First-principles data

Calculations on MgNi6As4 (space group P-6m2, #187) with HSE06 yield a density of states within about 0.4 eV of the Fermi level of 0.352 states/eV per atom.

Calculations on MgPt2 (space group Pnma, #62) with HSE06 yield a density of states within about 0.4 eV of the Fermi level of 0.323 states/eV per atom, a shear modulus (Hill average) of 72.80 GPa, a Young's modulus (Hill average) of 191.6 GPa, a Poisson's ratio (Hill average) of 0.316, a longitudinal speed of sound in a polycrystal of 4.250 km/s and a transverse speed of sound in a polycrystal of 2.204 km/s.

With rev-vdW-DF2, we obtain for NbMoSeTe3 (space group P-6m2, #187) (-2.25% uniaxial strain parallel to [1-100]) a density of states within about 0.4 eV of the Fermi level of 0.566 states/eV per atom, an energy relative to the unstrained cell of 3.752 meV/atom and a uniaxial stress, positive in tension of -2.037 GPa.

With HSE06, we obtain for Mg2GdAg (space group I4/mmm, #139) a density of states within about 0.4 eV of the Fermi level of 0.408 states/eV per atom and a largest spin moment on one atom of 7.415 μB.

Calculations on Y3P2Bi (space group P-3m1, #164) (at p = 2 GPa) with WC yield a density of states within about 0.4 eV of the Fermi level of 0.256 states/eV per atom.

Calculations on Ti8Ir3Ag (space group P4/mmm) (on the lattice of Ti8Co3Ag) with LDA yield a density of states within about 0.4 eV of the Fermi level of 0.496 states/eV per atom.

Calculations on Sr2CoIn2O6 (space group C2/m, #12) with TPSS yield a density of states within about 0.4 eV of the Fermi level of 0.212 states/eV per atom, a spin polarisation near the Fermi level of -73.94 % and a largest spin moment on one atom of 2.566 μB.

Calculations on BaCuTeO6 (space group P-31c, #163) with PBEsol yield a density of states within about 0.4 eV of the Fermi level of 0.483 states/eV per atom and an energy relative to the P312 order of -0.966 meV/atom.

Calculations on VSn2TaTe7Se (space group Pm, #6) (at p = 2 GPa) with r2SCAN+D3(BJ) yield a density of states within about 0.4 eV of the Fermi level of 0.468 states/eV per atom.

With r2SCAN+rVV10, we obtain for Ir3RuO8 (space group Immm, #71) a density of states within about 0.4 eV of the Fermi level of 0.451 states/eV per atom.

Calculations on Zr2NbReS8 (space group Imm2, #44) with r2SCAN+D3(BJ) (remark: doubtful: the average over energy may be far from the value at the Fermi level itself, and can even change the other way) yield a density of states within about 0.4 eV of the Fermi level of 0.302 states/eV per atom.

With WC, we obtain for Co8Fe4SnSi3 (space group Pm-3m, #221) a density of states within about 0.4 eV of the Fermi level of 1.100 states/eV per atom, a spin polarisation near the Fermi level of -64.18 % and a largest spin moment on one atom of 2.754 μB.

With r2SCAN, we obtain for GaB5N3P3 (space group Cm) a density of states within about 0.4 eV of the Fermi level of 0.133 states/eV per atom.

With r2SCAN, we obtain for Fe3Co2Pt4Ni3 (space group P2/m) a density of states within about 0.4 eV of the Fermi level of 0.500 states/eV per atom, a spin polarisation near the Fermi level of -39.72 % and a largest spin moment on one atom of 3.252 μB.

Calculations on Sn4SSe6Te (space group P3m1, #156) with r2SCAN yield a density of states within about 0.4 eV of the Fermi level of 0.132 states/eV per atom.

With rev-vdW-DF2, we obtain for Fe8S4TeSe3 (space group I4mm) (+3.6% uniaxial strain along [100]) a density of states within about 0.4 eV of the Fermi level of 0.785 states/eV per atom, an energy relative to the unstrained cell of 5.473 meV/atom and a uniaxial stress, positive in tension of 3.025 GPa.

With HSE06+D3(BJ), we obtain for TaMo3Se6Te2 (space group Cm, #8) (+2% [100] uniaxial strain, lateral dimensions fixed) a density of states within about 0.4 eV of the Fermi level of 0.305 states/eV per atom.

With LAK, we obtain for Sn7Si2C3 (space group P3m1) a density of states within about 0.4 eV of the Fermi level of 0.349 states/eV per atom.

With AM05, we obtain for orthorhombic MnCoSi (space group Pnma, #62) (biaxial ε∥ = +3%, (001) plane) a density of states within about 0.4 eV of the Fermi level of 0.680 states/eV per atom, a spin polarisation near the Fermi level of -23.31 % and a largest spin moment on one atom of 2.889 μB. In experiments on unstrained MnCoSi (Pnma), the ordered moment is 2.6 μB (for Mn, 4.2 K, neutron diffraction).

With HSE06, we obtain for SrCu4Sn2 (space group I4/mcm, #140) (biaxial ε∥ = +2.4%, (001) plane) a density of states within about 0.4 eV of the Fermi level of 0.255 states/eV per atom and a mean in-plane stress, positive in tension of 3.386 GPa.

Calculations on Ga2SbPAs2 (space group P3m1, #156) (constrained to the Ga2AlPAs2 lattice) with mTASK yield a density of states within about 0.4 eV of the Fermi level of 0.182 states/eV per atom.

With PBEsol, we obtain for NbSn2 (space group Fddd, #70) (biaxial ε∥ = +0.8%, (001) plane) a density of states within about 0.4 eV of the Fermi level of 0.530 states/eV per atom, an energy relative to the unstrained cell of 1.732 meV/atom and a mean in-plane stress, positive in tension of 1.675 GPa.

Calculations on CoPt2Ni9 (space group P-3m1, #164) (biaxial ε∥ = -1%, (0001) plane) with r2SCAN yield a density of states within about 0.4 eV of the Fermi level of 0.907 states/eV per atom, a spin polarisation near the Fermi level of -66.59 %, a largest spin moment on one atom of 1.997 μB, an energy relative to the unstrained cell of 3.443 meV/atom and a mean in-plane stress, positive in tension of -4.786 GPa.

Calculations on Ba4CuAgSi6 (space group Fmm2, #42) with AM05 yield a density of states within about 0.4 eV of the Fermi level of 0.365 states/eV per atom.